Simulation summary

Task: estimate the DFT (PBEsol) result for NiAs-type scandium monotelluride (P63/mmc) (+2% biaxial strain in the (11-20) plane, other dimensions held) (remark: without LO-TO splitting).
Answer: highest zone-center phonon 211 cm-1

Q: What does rigid-ion Morse (force field) give for Mg4ZnO5 (I4/m) (+1% biaxial strain in the (100) plane)?
A: The energy relative to the unstrained cell is 1.898 meV/atom and the mean in-plane stress, positive in tension is 3.152 GPa.

Q: What does PET-OMAD-S (machine-learned potential) give for In2Ga2AlP5 (I-4m2)?
A: The elastic constant C44 is 46.05 GPa, the Poisson's ratio (Hill average) is 0.290, the Vickers hardness (empirical estimate) is 5.411 GPa, the longitudinal speed of sound in a polycrystal is 5.417 km/s, the transverse speed of sound in a polycrystal is 2.948 km/s and the elastic Debye temperature is 348.4 K.

Q: What does hybrid DFT (HSE06) give for KHI2 (R-3m)?
A: The lowest optical phonon at the zone centre (negative if imaginary) is 37.75 cm⁻¹.

Task: estimate the vdW-DF-cx result for CsBaCO3F (P-6m2) (on the lattice of CsSrCO3F).
Answer: theoretical smallest direct gap 4.690 eV

Q: What does hybrid DFT (HSE06) give for MgLa2 (Cmcm)?
A: The density of states within about 0.2 eV of the Fermi level is 1.006 states/eV per atom.

Task: estimate the DFT (r2SCAN) result for gallium antimonide-I (-2% biaxial strain in the (001) plane) (remark: without LO-TO splitting).
Answer: highest zone-center phonon 230 cm-1
Experiment gives unstrained GaSb (zinc blende, F-43m) a highest zone-centre phonon of 225.6 cm⁻¹ (Raman scattering).

Q: What does MN12-SX give for BaSrCa2O2Te2 (P3m1)?
A: The theoretical smallest direct gap is 2.276 eV.

Task: estimate the TPSS result for CsBrI2 (R-3m).
Answer: electron effective mass 1.01 m_e

Q: What does DFT (r2SCAN) give for IrPtSn4 (P4/mmm)?
A: The lattice constant a is 4.537 Å, the lattice constant c is 6.408 Å, the density is 10.85 g/cm³, the mean distance to the nearest neighbour is 2.767 Å, the shortest distance from Ir to its first shell of neighbours is 2.761 Å and the longest distance from Ir to its first shell of neighbours is 2.761 Å.

Task: estimate the HSE06+D3 result for SbSBr (C2/m) (at 2 GPa) (remark: without LO-TO splitting).
Answer: highest zone-center phonon 335 cm-1

Task: estimate the rev-vdW-DF2 result for Cd5ZnSeS3Te2 (Cm) (remark: doubtful: the gap is so narrow that the bands may be inverted).
Answer: hole mass (harmonic mean over directions) 0.157 m_e

Task: estimate the DFT (r2SCAN) result for Cs4AuCuAs2 (C2/m) (at 8 GPa) (remark: without LO-TO splitting).
Answer: highest zone-center phonon 304 cm-1

Task: estimate the DFT (PBEsol) result for c-sodium thioantimonate.
Answer: formation energy -0.8 eV/atom

Task: estimate the PBEsol+DMFT result for Z-phase TaCrN (-1.5% biaxial strain in the (001) plane).
Answer: largest lasting moment of a d shell in the paramagnet 0.099 μB, largest instantaneous moment of a d shell 1.857 μB and mass enhancement of the quasiparticles 1.186

Task: estimate the DFT (PBEsol) result for α-tin (Fd-3m).
Answer: theoretical band gap 0.0 eV
When Sn (Fd-3m) is measured, the band gap is 0.0 eV (α (gray tin), zero-gap).

Task: estimate the MACE-MPA-0 (machine-learned potential) result for Hf2PdAl3 (R-3m).
Answer: elastic constant C44 81.17 GPa, Poisson's ratio (Hill average) 0.252, longitudinal speed of sound in a polycrystal 5.269 km/s, transverse speed of sound in a polycrystal 3.035 km/s and elastic Debye temperature 388.7 K

Task: estimate the HISS result for VWGe2Si2 (C2/m).
Answer: volume 13 Å³/atom

Task: estimate the DFT (r2SCAN) result for double perovskite Ba2ScNbO6 (Fm-3m) (at 4 GPa).
Answer: lowest optical phonon at the zone centre (negative if imaginary) 101.0 cm⁻¹, mean lattice thermal conductivity at 300 K 8.128 W/(m K) and mean lattice thermal conductivity at 300 K with a single isotope of each element 8.155 W/(m K)

Task: estimate the r2SCAN-L result for Ta3RuN4 (P-3m1).
Answer: density of states within about 0.2 eV of the Fermi level 0.579 states/eV per atom

Task: estimate the hybrid DFT (HSE06) result for HfHgS2 (P3m1).
Answer: theoretical smallest direct gap 0.817 eV

Q: What does DFT (r2SCAN) give for MnCo4 (I4/m) (remark: doubtful)?
A: The elastic constant C11 is 233.8 GPa, the elastic constant C12 is 147.5 GPa, the elastic constant C13 is 148.1 GPa, the elastic constant C33 is 220.0 GPa, the elastic constant C44 is 90.64 GPa and the highest zone-centre vibration of the computed cell is 286.6 cm⁻¹.

Q: What does DFT (r2SCAN) give for FeGeN2 (P63/mmc)?
A: The density of states within about 0.2 eV of the Fermi level is 0.452 states/eV per atom, the spin polarisation near the Fermi level is -32.32 % and the largest spin moment on one atom is 1.834 μB.

Task: estimate the rMS-RPBEl result for Ti3Co2Cu (P4/mmm) (-1.5% biaxial strain in the (001) plane).
Answer: density of states within about 0.2 eV of the Fermi level 0.746 states/eV per atom, spin polarisation near the Fermi level 29.92 % and largest spin moment on one atom 1.256 μB